Computed values

- C9H11N3O2S (P-1): r²SCAN r²SCAN bandgap excluding SOC 2.08 eV
- C11H6ClN4O3Re (P-1): r²SCAN r²SCAN bandgap excluding SOC 1.55 eV
- V2AgAsO8 (P-3m1): r²SCAN r²SCAN bandgap excluding SOC 2.16 eV
- Ge(SeO3)2 (Pa-3): r²SCAN r²SCAN bandgap excluding SOC 3.97 eV; vs expt.: Ge(SeO3)2 (P21/c): band gap = 5.27 eV (powder, optical diffuse reflectance)
- InTe (R3m): r²SCAN r²SCAN bandgap excluding SOC 0.75 eV; vs expt.: InTe (tetragonal TlSe-type, I4/mcm): band gap = 0.4 eV (77 K, scanning tunnelling spectroscopy)
- La4NS3Cl3 (P6_3mc): r²SCAN r²SCAN bandgap excluding SOC 3.36 eV
- AcRbF4 (P4/mmm): r²SCAN r²SCAN bandgap excluding SOC 7.03 eV
- LuRa2SbO6 (Fm-3m): r²SCAN r²SCAN bandgap excluding SOC 4.00 eV
- PdCs2H4 (P4_2/mnm): r²SCAN r²SCAN bandgap excluding SOC 3.22 eV
- VLuO4 (Cmcm): r²SCAN r²SCAN bandgap excluding SOC 3.62 eV; vs expt.: VLuO4 (I41/amd): band gap = 3.87 eV (luminescence excitation spectra)
- CsSb4F13 (I-4): r²SCAN r²SCAN bandgap excluding SOC 5.22 eV
- Bi2ZnSe4 (C2/m): r²SCAN r²SCAN bandgap excluding SOC 1.21 eV